{"compound": "FeNa2O4", "space_group": "Cmcm", "method": "PBE", "volume [Å^3/atom]": 14}
{"compound": "Na3CuO3", "space_group": "P42/mnm", "experiment": "Na3CuO3 (Cmce): volume 12.85 Å³/atom (diffraction)", "method": "SevenNet-0 (machine-learned potential)", "volume [Å^3/atom]": 14}
{"compound": "NiRe2Na2O7", "space_group": "Cmcm", "method": "PBE+U", "volume [Å^3/atom]": 13}
{"compound": "AlB2-type ZrB2", "experiment": "volume 10.18 Å³/atom (diffraction)", "method": "optB88-vdW", "volume [Å^3/atom]": 10}
{"compound": "Al3PAs2", "space_group": "I-4m2", "method": "r2SCAN", "volume [Å^3/atom]": 22}
{"compound": "GaIn5N6", "space_group": "P3m1", "system": "+1% axial strain in the [0001] direction", "method": "PBE", "volume [Å^3/atom]": 15}
{"compound": "InSrN", "space_group": "P42/mmc", "method": "PET-MAD-S 1.6 (machine-learned potential)", "volume [Å^3/atom]": 21}
{"compound": "GeBiSbSe4", "space_group": "I-4m2", "method": "r2SCAN", "volume [Å^3/atom]": 27}